DFT results

When SmMo₆Se₄S₄ in P1 is calculated with DFT-r2SCAN (remark: 4f moments left out; the magnetic order is undecided), the magnetic moment per atom is 0.00 μB/atom. When LuPdGa₂ in Cmcm is calculated with DFT-PBEsol, the ρ is 10.10 g/cm³, the signed distance to the hull of all other phases (positive above) is -34 meV atom⁻¹ and the electronic DOS g(EF) is 0.37 per eV per atom. We ran DFT-r2SCAN on Gd2BiN in P4/nmm and found that its shear modulus is 31 GPa and its Young's modulus is 82 GPa. We ran HSE06+D3 on alpha-PbF2 in Pnma and found that its calculated energy gap is 5.57 eV. Experimentally, PbF2 (cubic, Fm-3m) has a band gap of 5.0 eV. We ran r²SCAN+rVV10 on Pd₃Bi₂S₂ in I2₁3 (remark: another defect is cheaper) and found that its formation energy E_f of the most favorable swap defect between two different elements is 2.97 eV. We ran r²SCAN+U on rhodonite (manganese metasilicate) and found that its atomic volume is 11.7 Å³ per atom. Experiment gives it a volume of 11.60 Å³/atom (diffraction). When a (1 1 2)-oriented surface of MgZnS₂ in P-4m2 is calculated with DFT-r2SCAN, the E_surf is 0.60 J/m^2. When Co7SnSi16 in Fm-3m is calculated with DFT-r2SCAN, the bulk modulus B is 165 GPa. We ran an optimally tuned hybrid (PBE-based) on monazite-type bismuth arsenate and found that its tuned short-range Fock exchange fraction α is 25.7 % and its spread Ω of the Wannier function used in the optimal tuning is 0.91 Å². We ran DFT-r2SCAN on a magnesium interstitial in SnGe₇ in P-43m and found that its ΔV_rel(Mg_i) is 26.4 Å^3 and its ΔM_tot of the cell on adding one Mg atom is 0.00 μ_B. We ran DFT-r2SCAN on a (0001)-oriented surface of 8H-silicon carbide (remark: may be polar) and found that its E_surf is 4.27 J/m^2. In experiments on SiC (phase not stated), the mean surface energy is 2.8 J/m² (ceramic). We ran DFT-r2SCAN on YSn3 in Cmcm and found that its average energy of a set of vacancies is 1.40 eV. We ran DFT-r2SCAN on a (0 4 1)-oriented surface of Mg₂MnPd₅ in Pbam and found that its work function φ is 4.34 eV. We ran DFT-r2SCAN on ScHf3N4 in C2/m and found that its calculated energy gap is 0.00 eV. When La2ZrO5 in C2/c (no spin) is calculated with DFT-r2SCAN, the ρ is 6.07 g/cm³ and the cohesion energy is 7.19 eV/atom. We ran DFT-r2SCAN on Ni₈Zn in I4/mmm and found that its magnetic moment per atom is 0.52 μB/atom. We ran DFT-HSE06 on Ga2Al4O9 in P-3c1 and found that its calculated energy gap is 6.69 eV. We ran DFT-r2SCAN on a (2 1 1)-oriented surface of B2 CaCd in Pm-3m and found that its E_surf is 0.77 J/m^2. We ran DFT-r2SCAN on a neutral iron vacancy defect in Fe₄Ni₅ in I4/mmm and found that its change in total cell magnetization due to one vacancy is -2.55 μ_B. We ran r²SCAN+rVV10 on a (1 0 2)-oriented surface of TaCu in P4/nmm and found that its E_surf is 2.59 J/m^2. When the (11-21) surface of WAl5 in P6322 is calculated with DFT-r2SCAN, the E_surf is 1.75 J/m^2. When a (1 1 -1)-oriented surface of Ba₃Te₄O₁₁ in P-1 is calculated with DFT-r2SCAN, the E_surf is 0.35 J/m^2. When a (1 0 1)-oriented surface of BaPr₂PdO₅ in P4/mbm is calculated with the study of adsorption in HSE06+D4 (starting from r²SCAN's structures), the energy of adsorption of hydrogen from D4-corrected HSE06 is -1.211 eV. When Sr4Ta2Nb4O13 in I4/mmm (no spin) is calculated with DFT-r2SCAN, the calculated energy gap is 0.00 eV. We ran DFT-r2SCAN on a (1 1 -1)-oriented surface of Mg₇Zn₁₆GeS₂₄ in Pm and found that its E_surf is 0.45 J/m^2. When a (1 1 0)-oriented surface of W₂Mo₃ in I4/mmm is calculated with DFT-r2SCAN, the work function φ is 4.69 eV. We ran DFT-r2SCAN on a (02-21)-oriented surface of NiCuBi₂ in P-3m1 (no spin) and found that its E_surf is 0.71 J/m^2. When L21 LuAu₂In is calculated with DFT-r2SCAN, the atomic volume is 20.2 Å³ per atom. Measurements on it find a volume of 19.84 Å³/atom (diffraction). We ran DFT-HSE06 on Pb3CoSn12Te16 in R3m and found that its calculated energy gap is 0.00 eV. We ran DFT-r2SCAN on Cu₂HgSiSe₃S in Pmn2₁ and found that its formation enthalpy is -0.39 eV/atom. When Al₂SnO₅ in Cmcm is calculated with DFT-HSE06, the calculated smallest direct band-gap energy Eg,dir is 5.31 eV, the bandgap calculated with spin–orbit coupling (SOC) is 5.19 eV, the ρ is 4.81 g/cm³ and the signed distance to the hull of all other phases (positive above) is 86 meV atom⁻¹. We ran r²SCAN+rVV10 on the (10-11) surface of InSnS3 in P-31m and found that its E_surf is 0.25 J/m^2.